Calculated properties

crystal & symmetry & system & method & remark & result & experimental value \\
\hline
SiGe & P63mc & -3% biaxial strain in the (11-20) plane & SCAN & - & strain-induced change in total energy 24.61 meV/atom; average in-plane stress (tensile positive) -6.281 GPa & - \\
In2GaAlN4 & Cm & - & LAK & - & directional harmonic mean hole mass ⟨1/mh*⟩⁻¹ 0.388 m0 & - \\
CdCu2 & I4/mmm & - & PW91 & - & DOS within ~0.2 eV of EF 0.294 states/eV per atom & - \\
TaWMo2Si8 & Pmmm & - & PET-OMat-S (machine-learned potential) & - & mean atomic volume 13.9 Å3/atom & - \\
BaS & P63/mmc & +2.4% uniaxial strain along [1-100] & GW (G₀W₀@PBEsol) & - & calculated E_gap 3.65 eV & unstrained BaS (rock salt, Fm-3m): band gap 3.8 eV (indirect) \\
CdI2-type SnSe2 & - & - & PBE+D3 & without LO-TO splitting & maximum zone-center phonon frequency (no LO-TO splitting) 240 cm-1 & - \\
Ga2PAs & Pmn21 & +2% biaxial strain in the (001) plane & DFT-PBEsol & doubtful & εs 14.7 & - \\
CoFe & Pm-3m & - & SevenNet-l3i5 (machine-learned potential) & - & Hill-averaged shear modulus GH 35.95 GPa; VRH Young's modulus 91.59 GPa; elastic constant C11 75.93 GPa; elastic constant C12 63.25 GPa; elastic constant C44 91.68 GPa; ν (Hill average) 0.274 & - \\
TaNbCN & P31m & - & PET-OMAD-S (machine-learned potential) & without LO-TO splitting & maximum zone-center phonon frequency (no LO-TO splitting) 660 cm-1 & - \\
HfZr4CN4 & R-3m & +4.5% uniaxial strain along [0001] & r2SCAN+rVV10 & - & DOS within ~0.2 eV of EF 0.269 states/eV per atom & - \\
CdBe3Te4 & Cm & - & LAK & doubtful: it includes the strain energy of another functional's geometry & formation enthalpy -0.33 eV/atom & - \\
baddeleyite-type HfO2 & - & - & MACE-MPA-0+D3(BJ) (machine-learned potential) & - & mean atomic volume 11.6 Å3/atom & volume 11.53 Å³/atom (diffraction) \\
GaAl3N4 & P-43m & - & DFT (LDA) & - & conduction-band effective mass 0.40 m0 & - \\
In3GaAs2Bi2 & R3m & - & PET-OMAD-S (machine-learned potential) & - & Hill-averaged shear modulus GH 17.71 GPa; VRH Young's modulus 46.75 GPa; elastic constant C11 68.92 GPa; elastic constant C12 31.96 GPa; elastic constant C13 27.21 GPa; elastic constant C33 79.46 GPa & - \\
Ga3Al3As2Sb4 & Cm & -2.4% biaxial strain in the (100) plane, other dimensions held & DFT-r2SCAN & - & calculated smallest valence-to-conduction band gap at the same k-point 0.651 eV & - \\
Sr2ScTaO6 & P4/mmm & - & LAK & doubtful & conduction-band effective mass 0.48 m0 & - \\
VMnFe4 & P-6m2 & - & DFT-PBEsol & doubtful & net magnetic moment μ 1.07 Bohr magnetons per atom & - \\
Ge4PbC3 & P3m1 & on the lattice of Ge4SnC3 & DFT-PBEsol & - & DOS within ~0.2 eV of EF 0.218 states/eV per atom & - \\
WSe3 & Pbca & - & HSE06@PBE & - & calculated E_gap 0.77 eV & - \\
MgGeO2 & Amm2 & at 10 GPa & DFT-PBEsol & - & mean atomic volume 10.5 Å3/atom & - \\
La2Mn2O3Se2 & I4/mmm & -3% uniaxial strain along [100] & DFT-r2SCAN & - & calculated smallest valence-to-conduction band gap at the same k-point 1.494 eV & - \\
wurtzite CdTe & P63mc & +1.5% uniaxial strain along [1-100], other dimensions held & r2SCAN0 & - & calculated E_gap 2.55 eV & CdTe (P63mc): band gap 1.47 eV (film, UV-Vis absorption) \\
HfSi3O8 & C2 & - & PBE+rVV10L+U & - & conduction-band effective mass 0.59 m0 & - \\
HfMoN2 & P-6m2 & -0.8% uniaxial strain along [1-100] & DFT-r2SCAN & - & DOS within ~0.2 eV of EF 0.394 states/eV per atom & - \\
CrPSe4 & - & nanosheet, +6% biaxial strain in its plane & DFT-PBEsol & - & average nearest-neighbor distance 2.289 Å; distance between the outermost atomic planes 3.558 Å; shortest P–neighbor distance in the first coordination shell 2.206 Å; maximum distance from P to its first-shell neighbors 2.332 Å & - \\
GeSiO4 & P63 & at 9 GPa & DFT-PBE & - & volumetric strain -14.28 % & - \\
Li3FeB3O7 & P-1 & - & DFT-r2SCAN & - & maximum site-projected spin moment 3.630 Bohr magnetons & - \\
InGaScAlO6 & Cm & +3% uniaxial strain along [010] & DFT-PBEsol & - & mean atomic volume 11.5 Å3/atom & - \\
Al2CoCu & P4/mmm & +2.4% uniaxial strain along [110] & DFT-PBE & - & DOS within ~0.2 eV of EF 0.532 states/eV per atom; average Fermi velocity 4.184 10⁵ m/s & - \\
SiSn & P63mc & - & vdW-DF-cx & - & calculated smallest valence-to-conduction band gap at the same k-point 0.151 eV & - \\
FeI2 & - & nanosheet, -2.4% biaxial strain in its plane & SevenNet-l3i5 (machine-learned potential) & - & strain-induced change in total energy -12.79 meV/atom; average in-plane stress (tensile positive) 1.597 N/m & - \\
Sn3GeSi2N8 & Pm & +0.75% uniaxial strain along [010] & DFT-PBE & - & mean atomic volume 13.9 Å3/atom & - \\